Calculated properties

When Sn2Te3 (P-1) is calculated with r2SCAN+rVV10, the B/G is 1.74, the compressional wave velocity is 2.24 km/s, the transverse elastic wave velocity vt is 1.28 km/s, the average speed of sound is 1.42 km/s, the Debye temperature is 131 K and the κph,min is 0.26 W/(m K).

When Mg2Rh3Sn2 (R3m) is calculated with DFT (r2SCAN) (remark: metallic, and in good metals electrons carry most of the heat), the B/G is 2.21, the compressional wave velocity is 5.06 km/s, the transverse elastic wave velocity vt is 2.69 km/s, the average speed of sound is 3.00 km/s, the Debye temperature is 345 K and the κph,min is 0.87 W/(m K).

When CrFe3Al2 (Cmmm) is calculated with DFT (r2SCAN) (remark: metallic, and in good metals electrons carry most of the heat), the B/G is 1.79, the compressional wave velocity is 6.21 km/s, the transverse elastic wave velocity vt is 3.52 km/s, the average speed of sound is 3.91 km/s, the Debye temperature is 507 K and the κph,min is 1.4 W/(m K).

We ran DFT (r2SCAN) on Ca2Rh3CuAs4 (P-4m2) (remark: metallic, and in good metals electrons carry most of the heat) and found that its B/G is 4.74, its compressional wave velocity is 4.60 km/s, its transverse elastic wave velocity vt is 1.87 km/s, its average speed of sound is 2.11 km/s, its Debye temperature is 240 K and its κph,min is 0.67 W/(m K).

We ran r2SCAN+rVV10 on hexagonal tungsten diselenide (P-6m2, #187) and found that its B/G is 1.63, its compressional wave velocity is 3.17 km/s, its transverse elastic wave velocity vt is 1.84 km/s, its average speed of sound is 2.04 km/s, its Debye temperature is 221 K and its κph,min is 0.50 W/(m K). In experiments on WSe2 (P63/mmc), the Debye temperature is 235 K (polycrystal, calorimetric, relaxation calorimetry).

We ran DFT (r2SCAN) on tetragonal Ca2Rh4InSn3 (P-4m2, #115) (remark: metallic, and in good metals electrons carry most of the heat) and found that its B/G is 4.38, its compressional wave velocity is 4.25 km/s, its transverse elastic wave velocity vt is 1.78 km/s, its average speed of sound is 2.01 km/s, its Debye temperature is 216 K and its κph,min is 0.57 W/(m K).

When SrV3O8 (C2/m) is calculated with r2SCAN+U, the B/G is 1.68, the compressional wave velocity is 5.48 km/s, the transverse elastic wave velocity vt is 3.16 km/s, the average speed of sound is 3.51 km/s, the Debye temperature is 432 K and the κph,min is 1.1 W/(m K).

When Sr6Si2NF (Fm-3m) is calculated with r2SCAN+rVV10, the B/G is 1.23, the compressional wave velocity is 4.95 km/s, the transverse elastic wave velocity vt is 3.09 km/s, the average speed of sound is 3.40 km/s, the Debye temperature is 341 K and the κph,min is 0.70 W/(m K).